Simulation summary

Sr8Sb4OH2 (space group I4/mmm) was studied in MACE-MPA-0 (machine-learned potential), where its elastic tensor component C44 equals 21.63 GPa. Within SevenNet-0 (machine-learned potential), Pt2BeSi (space group Fm-3m) is found to have a ΔHf of -0.5 eV/atom. CdGeSb2Se5 (space group P3m1) (+0.5% biaxial strain parallel to (0001)) was studied in rev-vdW-DF2, where its calculated min. direct gap equals 0.202 eV. LiCaSb (space group P4/nmm) (+1% biaxial strain parallel to (001)) was studied in GGA-PBEsol (remark: without LO-TO splitting), where its highest-frequency Γ mode without LO–TO splitting equals 376 1/cm. Within GGA-PBEsol, zinc metasilicate (space group R32) is found to have an elastic tensor component C33 of 432.2 GPa and an elastic tensor component C44 of 86.68 GPa. MgZnSn2O6 (space group R3) was studied in PET-OMat-S (machine-learned potential), where its volume equals 12 Å³ per atom. lithium nickelate (space group C2/m) (under 10 GPa) was studied in MACE-MPA-0 (machine-learned potential), where its volume equals 8 Å³ per atom. Sr2TiTaO6 (space group P4/mmm) (under +4.5% shear between [110] and [001]) was studied in GGA-PBEsol, where its calculated VBM–CBM gap equals 0.0 eV. Within GGA-PBEsol, MgSiO3 (space group C2/m) (+2% biaxial strain in the (001) plane, other dimensions held) is found to have a calculated VBM–CBM gap of 4.2 eV. Experimentally, unstrained MgSiO3 (enstatite, Pbca) has a band gap of 8.8 eV (300 K, normal-incidence specular reflectance). A nanosheet of CrMoO6 was studied in LDA (remark: doubtful), where its E_vac − E_VBM equals 8.5 eV. RuAs4 (space group P21/c) (-2% biaxial strain in the (100) plane) was studied in GGA-PBE, where its longest As bond length in the first coordination shell equals 2.595 angstrom and its (100) out-of-plane strain equals 1.770 %. Within LDA, Sr2CuO4 (space group I4/mmm) (uniaxially strained by -1.5% along [001]) is found to have a volume of 12 Å³ per atom. Co2SiO4 (space group Fd-3m) (+1.6% biaxial strain in the (110) plane) was studied in GGA-PBEsol, where its density equals 5.237 g/cm^3, its average nearest-neighbor distance equals 1.777 angstrom, its shortest bond length from Co to its first coordination sphere equals 2.065 angstrom, its longest Co bond length in the first coordination shell equals 2.109 angstrom and its (110) out-of-plane strain equals -1.549 %. Measurements on unstrained Co2SiO4 (spinel, Fd-3m) find a density of 5.174 g/cm³ (from X-ray cell). CaCdO2 (space group P4/mmm) was studied in HSEsol, where its calculated VBM–CBM gap equals 0.0 eV. In the lab, Cd0.5Ca0.5O (alloy, Fm-3m) shows an optical gap of 2.83 eV. Ag3Pt (space group Pm-3m) (+0.75% biaxial strain parallel to (001)) was studied in MS2, where its DOS within ~0.2 eV of EF equals 0.294 states/eV per atom and its mean magnitude of the group velocity on the Fermi surface equals 8.354 10⁵ m/s. Within PET-OMAD-S+D3(BJ) (machine-learned potential), GaAlO3 (space group R32) (+1.2% uniaxial strain along [0001]) is found to have a volume of 9 Å³ per atom. Within r²SCAN, Sr2HfFeO6 (space group Fm-3m) (remark: doubtful) is found to have a magnetization M of 0.2 Bohr magnetons per atom. Within GGA-PBE, cooperite (platinum monosulfide) (+0.75% biaxial strain parallel to (001)) is found to have a frequency of the lowest Γ-point optical mode (negative values denote imaginary frequencies) of 103.9 1/cm. Within WC, HgMg2SeTe2 (space group I-4m2) is found to have a volume of 31 Å³ per atom. Within rev-vdW-DF2, WMoS4 (space group P-6m2) (+2% biaxial strain parallel to (0001)) is found to have a volume of 19 Å³ per atom. ScInAl2N4 (space group P3m1) (-2.25% biaxial (11-20) strain at constant perpendicular cell length) was studied in GGA-PBE, where its effective mass of electrons equals 0.30 m₀. Ba2PbSnO6 (space group Fm-3m) was studied in PBE0, where its calculated min. direct gap equals 1.050 eV. Within GGA-PBEsol, Ta2VO6 (space group P42/mnm) (spins ferromagnetic) is found to have a ΔHf of -2.7 eV/atom. Within GGA-PBE, AuSn8Sb (space group C222) is found to have a volume of 28 Å³ per atom. CaMgHf2P4 (space group P4/mmm) was studied in GGA-PBE, where its volume equals 19 Å³ per atom. Within WC, CoPd (space group R-3m) (+1.5% biaxial strain in the (10-10) plane) is found to have a DOS within ~0.2 eV of EF of 1.132 states/eV per atom, a mean magnitude of the group velocity on the Fermi surface of 3.488 10⁵ m/s, a DOS spin polarization near EF of -73.71 % and a maximum spin magnetic moment on a single atom of 1.941 Bohr magnetons. In experiments on unstrained CoPd (phase not stated), the ordered moment is 2 μB (for Co, neutron diffraction). Within GGA-PBEsol, Hg2Sb2Te5 (space group P-3m1) (P-3m1 order with 43% unlike pairs) is found to have a volume of 29 Å³ per atom. Hf3ZrO8 (space group I-42m) was studied in PBEsol0, where its calculated VBM–CBM gap equals 6.8 eV. CdZnS2 (space group P3m1) was studied in GGA-PBEsol, where its εs equals 9. Ni4GeSi3 (space group P21) (under 4 GPa) was studied in GGA-PBE, where its DOS within ~0.4 eV of EF equals 0.305 states/eV per atom. Within GGA-PBE, perovskite TiFeO3 is found to have a maximum spin magnetic moment on a single atom of 3.583 Bohr magnetons. As measured, TiFeO3 (R-3) has an ordered moment of 4 μB (for Fe, approximate, neutron diffraction). Within LAK, lead metastannate (space group Pm-3m) (constrained to the BaSnO3 lattice) is found to have an isotropic shear modulus μ (Hill approximation) of 80.33 GPa, a Hill Young's modulus EH of 200.6 GPa, an elastic tensor component C11 of 232.3 GPa, an elastic tensor component C12 of 83.41 GPa and an elastic tensor component C44 of 84.49 GPa.